r2SCAN+rVV10 run on CdSn2ZnO4 (Imm2), at 1.5 GPa finished: hole mass (harmonic mean over directions) = 0.506 m_e
PBEsol run on WRe2S6, nanosheet finished: density of states within about 0.2 eV of the Fermi level = 0.817 states/eV per atom
HSE06@PBE run on KNa2BN2 (I4/mmm) finished: computed smallest direct gap = 3.805 eV
PBE run on Cu3SbSe4 (R3m) finished: lattice constant a = 3.983 Å, lattice constant c = 40.99 Å, density = 5.558 g/cm³, mean distance to the nearest neighbour = 2.438 Å, shortest distance from Se to its first shell of neighbours = 2.363 Å, longest distance from Se to its first shell of neighbours = 2.454 Å; vs experimental value: Cu3SbSe4 (sphalerite): density = 6 g/cm³ (experimental)
AM05 run on Au3Ag2Sn (C2/m) finished: energy of formation = -0.05 eV/atom
optB88-vdW run on W3MoSe2Te6 (Pm) finished: energy of formation = -0.15 eV/atom
LDA run on Ge3S2Te3Se, nanosheet finished: computed band gap = 0.00 eV
PBE run on CdZn2Te3 (Cm), Cm ordering, 44% unlike pairs finished: lattice constant a = 16.61 Å, lattice constant b = 4.462 Å, lattice constant c = 10.68 Å, density = 5.464 g/cm³, mean distance to the nearest neighbour = 2.707 Å, β of the conventional cell = 105.9 °
r2SCAN run on CuPt-ordered In2SbAs (R3m), -2.4% biaxial strain in the (0001) plane finished: computed band gap = 0.00 eV; vs experimental value: InAs0.50Sb0.50 (alloy, zinc blende, F-43m): band gap = 0.11 eV (film, 5 K, magneto-infrared transmission)
PBEsol run on fluorite-type PtSn2 (Fm-3m), -2.4% biaxial strain in the (001) plane finished: volume = 21.9 Å³/atom; vs experimental value: unstrained PtSn2 (Fm-3m): volume = 22.19 Å³/atom (diffraction)
rVV10 run on GeSc2Se2Te2 (R3m), +3% biaxial strain in the (0001) plane finished: density of states within about 0.2 eV of the Fermi level = 0.273 states/eV per atom, energy relative to the unstrained cell = 13.62 meV/atom, mean in-plane stress, positive in tension = 2.530 GPa
HSE06 run on cubic potassium hexabromostannate(IV), (001) in-plane biaxial strain of +1.5% finished: computed band gap = 2.14 eV
PBEsol run on Al3As2Sb (P3m1), (0001) in-plane biaxial strain of -0.5% finished: mean electron mass = 0.20 m_e
r2SCAN run on cubic germanium(II) sulfide (Fm-3m) finished: shear modulus (Hill average) = 53.69 GPa, Young's modulus (Hill average) = 127.6 GPa, elastic constant C11 = 186.4 GPa, elastic constant C12 = 9.12 GPa, elastic constant C44 = 37.91 GPa, Poisson's ratio (Hill average) = 0.188
PBEsol run on K2HF (P4/mmm), (110) in-plane biaxial strain of +1% finished: strain normal to the (110) plane = -0.417 %
PBEsol run on CrTi3ZrN5 (I4mm) finished: lattice constant a = 3.032 Å, lattice constant c = 21.24 Å, density = 6.069 g/cm³, mean distance to the nearest neighbour = 2.056 Å
PBE+D3(BJ) run on ZrSn4S10 (P-3m1), +0.8% biaxial strain in the (0001) plane finished: strain normal to the (0001) plane = -0.637 %
PBE run on PdNiSi2 (Pmn21) finished: density of states within about 0.2 eV of the Fermi level = 0.308 states/eV per atom
MACE-MPA-0 (machine-learned potential) run on Ni2GaSb (Pmn21), uniaxial strain ∥ [001]: +1.2% finished: volume = 15.6 Å³/atom
HSEsol run on rutile-type silicon(IV) oxide finished: computed smallest direct gap = 7.455 eV; vs experimental value: optical gap = 8.75 eV (single crystal, 290 K, optical absorption threshold)
HSE06@PBE run on La2BiAlO6 (P-6m2) finished: computed band gap = 3.21 eV
r2SCAN run on Ba2ScTaO6 (Pmm2), uniaxial strain ∥ [100]: +1.5% finished: lattice constant a = 4.165 Å, lattice constant b = 8.296 Å, lattice constant c = 4.111 Å, density = 6.973 g/cm³, mean distance to the nearest neighbour = 2.163 Å, shortest distance from Ba to its first shell of neighbours = 2.788 Å
MACE-MPA-0 (machine-learned potential) run on Pb2SnS2Se (Imm2) finished: energy of formation = -0.50 eV/atom
GLLB-SC run on Sc2GaAlO6 (P-6m2), at 8 GPa finished: hole mass (harmonic mean over directions) = 1.333 m_e